Calculated properties

crystal, space group, theory, average volume per atom [Å3/atom], experiment
monoclinic Na6I5Br, "C2/m, #12", r2SCAN+rVV10, 32, -
monoclinic rubidium potassium thallium chloride (Rb3K2TlCl6), "C2/m, #12", r2SCAN+rVV10, 33, -
monoclinic lanthanum uranium zirconium nitride (La2UZrN4), "P2/m, #10", DFT (r2SCAN), 15, -
tetragonal europium manganese cobalt germanide (EuMnCoGe2), "I-4m2, #119", DFT (r2SCAN), 18, -
tetragonal intermetallic NbRuRhGa, "I-4m2, #119", DFT (r2SCAN), 15, -
tetragonal lanthanum gallium chloride (La10Ga5Cl4), "I4/mcm, #140", r2SCAN+rVV10, 27, volume = 27.30 Å³/atom (diffraction)
Zr6ON5, C2/m, DFT (r2SCAN), 12, -
NaUO2F2, P21/c, r2SCAN+U, 15, -
tetragonal GePoO4, "I41/amd, #141", DFT (r2SCAN), 13, -
tetragonal intermetallic Rh2FeGa, "P4/mmm, #123", DFT (r2SCAN), 13, -
monoclinic intermetallic Sr8PdIn2, "C2/m, #12", DFT (r2SCAN), 39, -
triclinic V4O7F5, "P1, #1", r2SCAN+U, 12, -
Rb2Sc(IO3)6, R-3, DFT (r2SCAN), 16, -
orthorhombic intermetallic LaCo2Al10, "Cmcm, #63", DFT (r2SCAN), 16, -
La4AsS3, Pm-3m, r2SCAN+rVV10, 26, -
tetragonal nickel silicide (Ni8Si), "I4/mmm, #139", DFT (r2SCAN), 10, -
tetragonal intermetallic TaNb14Au, "P4/mmm, #123", DFT (r2SCAN), 18, -
orthorhombic strontium gold protactinium sulfide (Sr2AuPaS5), "Cmc21, #36", r2SCAN+rVV10, 24, -
monoclinic intermetallic Ca3PtAu, "P21/c, #14", DFT (r2SCAN), 27, -
Ba2Ag3SnSb4, P-4m2, r2SCAN+rVV10, 28, -
orthorhombic intermetallic Ca3Zn2Ga9, "Immm, #71", DFT (r2SCAN), 19, -
Ba2NdSbO6, Fm-3m, DFT (r2SCAN), 16, volume = 15.59 Å³/atom (diffraction)
Ti4CrIn3, P4/mmm, DFT (r2SCAN), 18, -
tetragonal zirconium zinc germanide (ZrZn2Ge), "P4/mmm, #123", DFT (r2SCAN), 16, -